RuTa2C in P63/mmc, No. 194, at 15 GPa by r²SCAN+SOC -> N(E) within ~0.2 eV of EF 0.505 states/eV per atom
CuNd2O4 in I4/mmm, No. 139 by LDA (VWN) -> N(E) within ~0.2 eV of EF 2.969 states/eV per atom, spin polarization near the Fermi level 97.48 %, highest spin moment of any atom 2.845 μ_B; vs experiment: ordered moment = 1.3 μB (for Nd, roughly, at 0.4 K, by neutron scattering, on a single crystal)
PbSrH6 in R-3, No. 148 by PBEsol+D3(BJ) -> N(E) within ~0.2 eV of EF 0.079 states/eV per atom
CuIr4 in I4/m, No. 87 by r²SCAN -> N(E) within ~0.2 eV of EF 0.835 states/eV per atom
Fe3MgO4 in Pm-3m, No. 221, spins up-up-down by PBEsol -> N(E) within ~0.2 eV of EF 1.232 states/eV per atom, spin polarization near the Fermi level -7.93 %, highest spin moment of any atom 3.523 μ_B
CuNiY in Pmma, No. 51 by TM -> N(E) within ~0.2 eV of EF 0.653 states/eV per atom
Pd2Co5Fe3 in P3m1, No. 156 by mTASK -> N(E) within ~0.2 eV of EF 0.836 states/eV per atom, spin polarization near the Fermi level -70.07 %, highest spin moment of any atom 3.130 μ_B
NaCl-type NpP by r²SCAN -> N(E) within ~0.2 eV of EF 1.211 states/eV per atom, mean Fermi speed 1.490 10⁵ m/s, spin polarization near the Fermi level 80.90 %, highest spin moment of any atom 3.408 μ_B; vs experiment: ordered moment = 2.3 μB (NaCl type, for Np, larger of two moments in 3+3- structure)